Computed values

According to r2SCAN+rVV10, FeCN3H6Se2 (P-1) has a volume per atom of 12.7 Å3/atom.

According to r2SCAN, Reuss's bound at 300 K, Co2Ni4Si3 (Pnma) has a BR (300 K, r2SCAN) of 201.2 GPa.

At the r²SCAN level, the Cr6GaGe (100) surface (Pm-3) shows a surface energy per unit area of 1.57 J m-2.

At the r2SCAN+rVV10 level, ordered Cs1.75K0.25TlMnBr3Cl3 (C2) shows a modulus of rigidity (G) of 8 GPa and a Young's modulus of elasticity of 22 GPa.

At the r²SCAN level, Rb2CuVO4 (C2/c) shows a formation enthalpy of -2.01 eV per atom.

At the r2SCAN+rVV10 level, Ga2TeSe2 (I41md) shows a calculated energy gap of 2.00 eV.

According to r²SCAN, NiPd2Au2 (C2/m) has a formation enthalpy of -0.01 eV per atom.

At the r²SCAN level, Ta4V13Cr3B16 (Pmmm) shows a bulk modulus K of 257 GPa.

According to r²SCAN, HfVO4 (I41/a) has a largest local moment of 0.74 μB, a saturation magnetisation μ_0M_s of 0.18 T and a ferromagnetic stabilization energy relative to the lowest competing magnetic order of 1 meV per magnetic atom.

According to r²SCAN, BaY2TiO6 (R3) has a formation enthalpy of -3.59 eV per atom.

According to r2SCAN+rVV10, LuVBi2 (P3m1) has a largest local moment of 1.42 μB, a saturation magnetisation μ_0M_s of 0.02 T and an absolute DOS spin polarization at EF of 10 %.

According to the learned potential PET-MAD, at its own relaxed structure and not DFT's, Ag2SeO3 (P-1) has a volume V after geometry optimisation with a machine-learned force field of 15.13 Å3/atom, a MLIP formation energy (MLIP-relaxed structures) of -0.533 eV per atom and an energy relative to competing phases from a machine-learning potential at its own optimized geometries of 24 meV atom⁻¹. Measurements on Ag2SeO3 (P21/c) find a volume of 14.53 Å³/atom (diffraction) and a formation enthalpy of -363.44 kJ/mol (298.15 K, solution calorimetry).

According to r2SCAN+U, clinopyroxene CaMnSi2O6 has a formation enthalpy of -3.04 eV per atom. In experiments on CaMnSi2O6 (C2/c), the formation enthalpy is -2947.2 kJ/mol (clinopyroxene, 298 K).

According to r²SCAN, Fe6SiB (P21/m) has a net spin moment of 1.81 Bohr magnetons per atom.

According to r²SCAN, ZrCo5Rh4 (P4/m) has a formation enthalpy of -0.18 eV per atom.

At the PBEsol+DMFT at 600 K level, ScTi9N9 (P-1) shows a magnetic-ion character at the poorer band edge in DMFT, set to 0 if gapless or if a wide band determines the gap of 0.00 %.